When bytízite (Cu3SbSe3) is calculated with rVV10, the a is 8.025 Å, the lattice parameter b is 10.577 Å and the lattice constant c is 7.187 Å. Experimentally, it has a = 7.981, b = 10.604, c = 6.834 Å (powder, X-ray diffraction, on the paper's own axes).